Ti$_{8}$Al$_{4}$CN$_{3}$ in P$\bar{3}$m1 (+0.75% equibiaxial strain in (10$\bar{1}$0)) was studied in PET-OMat-S (machine-learned potential), where its elastic strain energy equals 1.538 meV/atom and its mean in-plane stress σ$_{∥}$ (positive = tensile) equals 2.376 GPa. hexagonal diamond elemental silicon (biaxially strained by +4.5% in the (0001) plane, cell otherwise fixed) was studied in LDA, where its calculated energy gap equals 0.3 eV. Experiment gives unstrained Si (4-layer polytype, P63/mmc) a band gap of 1.2 eV (optical transmission). Ge$_{2}$SiC in P$\bar{6}$m2 (pressurized to 1 GPa) was studied in r2SCAN+D3(BJ), where its mean atomic volume equals 21 Å³ per atom. Within PET-OMat-S (machine-learned potential), CsKHfF$_{6}$ in P3m1 is found to have a mean atomic volume of 19 Å³ per atom. InAl$_{5}$N$_{6}$ in R3 was studied in PBEsol, where its enthalpy of formation equals -1.2 eV atom⁻¹. HfTiSiGeO8 in I-4m2 was studied in MACE-MPA-0 (machine-learned potential), where its single-crystal elastic constant C44 equals 70.84 GPa. CsRb$_{5}$Au$_{2}$Ge$_{8}$ in Pmm2 (-0.8% equibiaxial strain in (001)) was studied in rev-vdW-DF2, where its calculated energy gap equals 0.8 eV. LiMg$_{2}$Pt in Fm$\bar{3}$m (+1% equibiaxial strain in (111)) was studied in LDA, where its mean atomic volume equals 16 Å³ per atom. Hf$_{3}$ZrO$_{8}$ in P$\bar{4}$2m (uniaxially strained by -1% along [001]) was studied in PBEsol, where its average electron effective mass equals 0.81 mₑ. Within revTPSS, cubic perovskite CaHfO3 in Pm-3m is found to have a mean atomic volume of 14 Å³ per atom. indium mononitride (InN) in F$\bar{4}$3m (-2% equibiaxial strain in (001)) was studied in GFN1-xTB (tight binding), where its elastic strain energy equals 4.648 meV/atom and its mean in-plane stress σ$_{∥}$ (positive = tensile) equals -2.142 GPa. titanium(IV) oxide (TiO$_{2}$) in Pnma (+3% equibiaxial strain in (001)) was studied in PBE, where its mean atomic volume equals 17 Å³ per atom. When unstrained TiO2 (P42/mnm) is measured, the volume is 10.41 Å³/atom (diffraction). CoRuGeSi in P2$_{1}$ was studied in PBE, where its average nearest-neighbor distance at the 13-coordinate Ru site equals 2.704 Å. LiTlBr$_{2}$ in P4/mmm was studied in AM05, where its calculated minimum direct energy gap equals 1.980 eV. SrLiMnAs$_{2}$ in I$\bar{4}$m2 was studied in PET-OMat-S (machine-learned potential), where its enthalpy of formation equals -0.7 eV atom⁻¹. Al$_{2}$PSb in R3m (pressurized to 8 GPa) was studied in PET-OMat-S (machine-learned potential), where its lowest zone-center optical phonon frequency (negative if imaginary) equals 50.96 cm^-1. Within LDA, Pb$_{4}$S$_{3}$Te in P1 (remark: doubtful: it includes the strain energy of another functional's geometry) is found to have a ΔE relative to the C2/m configuration of -0.067 meV/atom. Cd$_{3}$Se$_{2}$Te in P3m1 (+2% equibiaxial strain in (0001)) was studied in MACE-MPA-0+D3(BJ) (machine-learned potential) (remark: without LO-TO splitting), where its highest Γ-point phonon frequency equals 180 cm^-1. Within r2SCANh, GeSc2Se2Te2 in Imm2 (-1% biaxial strain in the (001) plane) is found to have a calculated energy gap of 0.9 eV. Ruddlesden-Popper Sr$_{2}$HfO$_{4}$ in I4/mmm (+1.6% equibiaxial strain in (100)) was studied in PBE, where its elastic strain energy equals 6.404 meV/atom and its mean in-plane stress σ$_{∥}$ (positive = tensile) equals 4.218 GPa. Within PET-OMat-S (machine-learned potential), PbGe$_{2}$Te$_{2}$Se in P1 is found to have a lowest zone-center optical phonon frequency (negative if imaginary) of 39.99 cm^-1. Within PBEsol, WTiGe$_{2}$ in Pmm2 is found to have a lowest zone-center optical phonon frequency (negative if imaginary) of 125.3 cm^-1. Within optB86b-vdW, CrFeNiZn in P4mm is found to have a magnetization M of 1.5 μ_B/atom. Li$_{2}$TaNbO$_{6}$ in P4/mmm was studied in PBE, where its mean atomic volume equals 12 Å³ per atom. Pd$_{3}$Cu$_{3}$Sn$_{2}$ in R$\bar{3}$m was studied in SevenNet-l3i5 (machine-learned potential) (remark: without LO-TO splitting), where its highest Γ-point phonon frequency equals 204 cm^-1. Within RPBE, cubic perovskite GeTiO$_{3}$ (remark: doubtful) is found to have an average electron effective mass of 0.63 mₑ. Fe$_{3}$Mn$_{6}$GeSi$_{2}$ in P$\bar{3}$m1 (-1.5% equibiaxial strain in (0001)) was studied in LAK, where its magnetization M equals 2.0 μ_B/atom. WMoS$_{3}$Se in Cm (+3% equibiaxial strain in (100)) was studied in GFN1-xTB (tight binding), where its hole eff. mass (directional harmonic avg.) equals 0.872 mₑ, its elastic strain energy equals 19.12 meV/atom and its mean in-plane stress σ$_{∥}$ (positive = tensile) equals 5.546 GPa. Within PBE, Cu4Sn2SiGeO12 in R3 is found to have a ρ of 6.242 g/cc, a nearest-neighbor distance averaged over all atoms of 1.934 Å, a lattice parameter a of 5.133 Å, a cell parameter along the c axis of 27.44 Å and an average nearest-neighbor distance at the 3-coordinate Cu site of 2.048 Å. HfZrGa in Ima2 was studied in PET-OMAD-S (machine-learned potential), where its enthalpy of formation equals -0.5 eV atom⁻¹. Within PBEsol, Ge$_{7}$Sn in P3m1 (remark: without LO-TO splitting) is found to have a highest Γ-point phonon frequency of 275 cm^-1. As measured, Ge0.875Sn0.125 (alloy, diamond cubic, biaxially strained, Fd-3m) has a highest zone-centre phonon of 291.1 cm⁻¹ (film, 300 K, Raman spectroscopy). LiSbOS in R3m was studied in vdW-DF-C09, where its lowest zone-center optical phonon frequency (negative if imaginary) equals 12.73 cm^-1.